First-principles data

[HSE06+D3(BJ)] HfTa2Pt2S10 (C2/m), +1.5% biaxial strain in the (100) plane: mean atomic volume = 19.2 Å3/atom
[PBEsol] Ru2TaNbN4 (P3m1, no. 156): mean atomic volume = 12.2 Å3/atom
[SCAN+rVV10] NiAs-type ScTe: mean atomic volume = 25.5 Å3/atom
[optB88-vdW] Cd3Zn2Se2S2Te (Imm2, no. 44): mean atomic volume = 26.9 Å3/atom
[r2SCAN] BaSnF6 (Fm-3m, no. 225), +0.8% biaxial strain in the (001) plane: mean atomic volume = 24.0 Å3/atom
[PBEsol] AsCrF6 (R-3): mean atomic volume = 13.3 Å3/atom
[WC] LiAsF6 (R-3, no. 148): mean atomic volume = 11.3 Å3/atom
[r2SCAN+SOC] Mg6Ag2Pd (P-3m1, no. 164): mean atomic volume = 18.6 Å3/atom
[vdW-DF3-opt1] CdHg3Se2Te2 (Cmm2, no. 35): mean atomic volume = 32.1 Å3/atom
[SevenNet-l3i5 (machine-learned potential)] TaTi2MoCo2 (Fmm2): mean atomic volume = 14.6 Å3/atom
[GFN1-xTB (tight binding)] In2Al2P3As (R3m), -1.5% biaxial strain in the (0001) plane: mean atomic volume = 23.6 Å3/atom
[MACE-MPA-0 (machine-learned potential)] Sr2RuCdO6 (C2/m, no. 12): mean atomic volume = 14.0 Å3/atom
[MS-PBEl] Au2SnSb (R-3m, no. 166): mean atomic volume = 22.6 Å3/atom
[AM05] La3YO (Pm-3m), at 1.5 GPa: mean atomic volume = 25.9 Å3/atom
[HSE03] La2Ir2Ni (C2/m, no. 12): mean atomic volume = 20.9 Å3/atom
[r2SCAN] In2Ga2AlAs5 (I-4m2, no. 119), +0.8% biaxial strain in the (001) plane: mean atomic volume = 25.2 Å3/atom
[SevenNet-l3i5 (machine-learned potential)] 10H-SiC (P3m1), -0.5% uniaxial strain along [0001]: mean atomic volume = 10.5 Å3/atom; vs observed: unstrained SiC (P3m1): volume 10.34 Å³/atom (diffraction)
[HISS+SOC] CaPdSiN (P4/nmm, no. 129): mean atomic volume = 15.6 Å3/atom
[MACE-MPA-0 (machine-learned potential)] cubic perovskite CsYbCl3 (Pm-3m, no. 221), +2.4% uniaxial strain along [110]: mean atomic volume = 32.6 Å3/atom
[HSE06+D3(BJ)] ZrTe2 (R-3m, no. 166), +1.2% uniaxial strain along [11-20]: mean atomic volume = 29.3 Å3/atom
[PBEsol] CdThF6 (Fm-3m): mean atomic volume = 21.9 Å3/atom
[LDA] CoCN2 (P63/mmc, no. 194): mean atomic volume = 8.3 Å3/atom
[OFR2] Sr2MgH6 (P-3m1): mean atomic volume = 11.7 Å3/atom
[TM] B3AlN2As2 (Cm, no. 8): mean atomic volume = 10.9 Å3/atom